Within GLLB-SC, BaTiS2H2 (Pmm2) is found to have a directionally averaged hole effective mass (harmonic mean) of 0.376 m0.

Pt2SSe (P-6m2) was studied in r2SCAN+rVV10, where its N(E) within ~0.2 eV of EF equals 0.513 states/eV per atom.

In4PAs3 (P-43m) was studied in r2SCAN, where its average volume per atom equals 27.8 Å3/atom.

Within GW (G0W0@LDA), WZ InP is found to have a calculated bandgap of 1.31 eV. When InP (P63mc) is measured, the band gap is 1.42 eV (nanostructure, 300 K, photoluminescence).

PtCu5Al6 (Pmmm) was studied in r2SCAN+SOC, where its N(E) within ~0.4 eV of EF equals 0.213 states/eV per atom.

Within PBEsol, YLuAl2O6 (P-3m1) is found to have an electron effective mass of 0.38 m0.

Within MACE-MPA-0 (machine-learned potential), CoPd (P3m1) (-0.75% uniaxial strain along [1-100]) is found to have a strain energy of 0.472 meV/atom and a σ_uniaxial (tensile > 0) of -1.499 GPa.

B20 RuGe (P2_13) (at 6 GPa) was studied in CHGNet 0.3.0 (machine-learned potential), where its average volume per atom equals 13.9 Å3/atom.